Computed values

At the r2SCAN+SOC level, HfCu<sub>2</sub> (space group P6/mmm) (+0.75% isotropic strain within the (0001) plane) (remark: doubtful) shows an E<sub>strained</sub> − E<sub>unstrained</sub> of 1.387 meV/atom.
At the hybrid DFT (HSE06) level, Pd<sub>2</sub>In<sub>3</sub> (space group P-3m1) (-0.8% isotropic strain within the (0001) plane) (remark: doubtful: the k-mesh, or the interpolation on it, may be too coarse; without LO-TO splitting) shows a highest optical phonon frequency at Γ of 182 cm⁻¹.
According to DFT-PBEsol, SrPt<sub>2</sub>Cu<sub>3</sub> (space group P6/mmm) has a C<sub>33</sub> of 265.4 GPa, a C<sub>44</sub> of 61.34 GPa, an isotropically averaged Drude plasma energy of 5.066 eV, a Drude plasma frequency for light polarized in the basal plane of 4.741 eV, a c-axis unscreened plasma energy of 5.661 eV and a ρ<sub>0λ</sub> averaged over transport directions of 13.63 10⁻¹⁶ Ω m².
According to PET-MAD-S 1.6 (machine-learned potential), La<sub>4</sub>S<sub>2</sub>TeSeH<sub>4</sub> (space group C2/m) (+0.8% isotropic strain within the (001) plane) has an atomic volume of 20.1 Å^3/atom.
According to DFT-PBEsol, SrLu2S4 (space group Fd-3m) has a minimum optical phonon frequency ω<sub>min</sub> at the Γ point (imaginary modes negative) of 50.11 cm⁻¹, an average high-frequency dielectric constant of 5.258, a direction-averaged n(0) of 2.293 and a double refraction (n<sub>e</sub> − n<sub>o</sub>) of 0.000.
At the DFT-PBEsol level, CsRbCd2Sb2 (space group P4mm) shows a density of states N(E) averaged over approximately E<sub>F</sub> ± 0.2 eV of 0.093 states/eV per atom, a G<sub>VRH</sub> of 10.44 GPa, a Hill Young's modulus E<sub>H</sub> of 26.71 GPa, a C<sub>11</sub> of 43.86 GPa, a C<sub>12</sub> of 10.48 GPa and a C<sub>13</sub> of 12.70 GPa.
At the DFT (r2SCAN) level, Ni<sub>3</sub>Sn<sub>4</sub> (space group C2/m) shows a minimum optical phonon frequency ω<sub>min</sub> at the Γ point (imaginary modes negative) of 96.77 cm⁻¹.
According to r2SCAN+D3(BJ), YZr<sub>4</sub>O<sub>9</sub> (space group P1) (at p = 7.5 GPa) has a density of states N(E) averaged over approximately E<sub>F</sub> ± 0.4 eV of 0.283 states/eV per atom.
At the hybrid DFT (HSE06) level, Mg<sub>2</sub>CdZnTe<sub>4</sub> (space group P-4m2) (at p = 1.5 GPa) shows a theoretical smallest direct gap of 2.522 eV.
At the DFT-PBEsol level, NaCaLaF<sub>6</sub> (space group P3) (-3% isotropic strain within the (0001) plane) (remark: without LO-TO splitting) shows a highest optical phonon frequency at Γ of 418 cm⁻¹.
According to r2SCAN+D3(BJ), InAl3N4 (space group R3m) has a minimum optical phonon frequency ω<sub>min</sub> at the Γ point (imaginary modes negative) of 93.19 cm⁻¹, an average high-frequency dielectric constant of 4.913 and a direction-averaged n(0) of 2.216.
According to DFT (r2SCAN), HgIn<sub>2</sub>Se<sub>2</sub>Te<sub>2</sub> (space group C2) has an atomic volume of 33.0 Å^3/atom.
Measurements on unstrained CoAs2 (P21/c) find a volume of 15.42 Å³/atom (diffraction). At the PET-OMat-S (machine-learned potential) level, cobalt diarsenide (space group P2<sub>1</sub>/c) (-1% uniaxial strain parallel to [010]) shows an atomic volume of 15.6 Å^3/atom.
At the DFT-PBEsol level, Li<sub>2</sub>PdAl (space group F-43m) shows a ΔE<sub>f</sub> of -0.51 eV per atom.
At the BLYP level, Nb<sub>6</sub>WAl (space group Cmmm) shows a theoretical electronic band gap of 0.00 eV.
At the DFT-PBEsol level, tetragonal strontium dicarbide (-4.5% isotropic strain within the (001) plane) shows a theoretical smallest direct gap of 1.933 eV.
According to DFT-PBEsol, Si<sub>5</sub>C (space group P3m1) (+0.8% isotropic strain within the (0001) plane) (remark: without LO-TO splitting) has a highest optical phonon frequency at Γ of 721 cm⁻¹.
According to MACE-MPA-0 (machine-learned potential), Hf4CoZn (space group P4/mmm) has an ω<sub>max</sub>(Γ) of the simulation cell of 166.2 cm⁻¹.
According to hybrid DFT (HSE06), Pd3AgCu2 (space group P-3m1) has a theoretical electronic band gap of 0.00 eV.
According to PBEsol+DMFT, Ta2VPd9 (space group P-3m1) has a largest paramagnetic-state d-shell local moment at long times of 3.182 μB and a maximum equal-time d-shell moment of 3.365 μB.
According to DFT-PBEsol, In<sub>2</sub>Ga<sub>2</sub>AlAs<sub>5</sub> (space group R3m) has a compression modulus of 63 GPa.
According to HISS, RbKTl<sub>2</sub>Au<sub>4</sub>Te<sub>4</sub> (space group C2/m) has an atomic volume of 31.6 Å^3/atom.
As measured, AlN (F-43m) has a band gap of 5.4 eV (zincblende, indirect). At the DSH level, AlN (space group F-43m) shows a theoretical electronic band gap of 5.42 eV.
At the r2SCAN+SOC level, HfZrBi (space group I4/mmm) shows an atomic volume of 23.5 Å^3/atom.